Calculated properties

crystal, space group, system, method, remark, maximum zone-center phonon frequency (no LO-TO splitting) [cm⁻¹], measured
ordered K₀.₅Li₀.₅SbF₆, R-3m, -, PET-MAD-S 1.6+D3(BJ) (machine-learned potential), without LO-TO splitting, 703, -
MgCdSn2Se4, Cmmm, -, MACE-MPA-0 (machine-learned potential), without LO-TO splitting, 187, -
Zn₅CuTe₆, P3m1, -, PET-OMat-S (machine-learned potential), without LO-TO splitting, 191, -
Al₃PAs₂, P3m1, -, PET-MAD-S 1.6 (machine-learned potential), without LO-TO splitting, 430, -
ordered W₀.₂₅Mo₀.₇₅, Cmmm, -3% [010] uniaxial strain, PET-OMAD-S (machine-learned potential), without LO-TO splitting, 256, -
rutile SnO₂, P4₂/mnm, applied [001]–[100] shear of +2.4%, DFT (LDA), without LO-TO splitting, 749, "unstrained SnO2 (rutile, P42/mnm): highest zone-centre phonon 779.5 cm⁻¹ (powder, 80 K, Raman spectroscopy)"
Al₂NiRh, P4/mmm, -, DFT-PBE, without LO-TO splitting, 345, -
Ge₃Hf₃N₈, R3, -, PET-OMat-S (machine-learned potential), without LO-TO splitting, 819, -
L10 FePt, P4/mmm, -, DFT-PBE, without LO-TO splitting, 234, -
4H-Cu, -, -, DFT-PBEsol, without LO-TO splitting, 269, -
Mo4Se7Te, Pm, -, GFN1-xTB (tight binding), doubtful: it relaxed to a cell whose proportions differ from the given one's by over 8%; without LO-TO splitting, 293, -
zinc blende CdS, -, -, DFT-PBEsol, without LO-TO splitting, 232, "CdS (F-43m): highest zone-centre phonon 246 cm⁻¹ (film, 4.1 nm, 100 K, in situ resonant Raman)"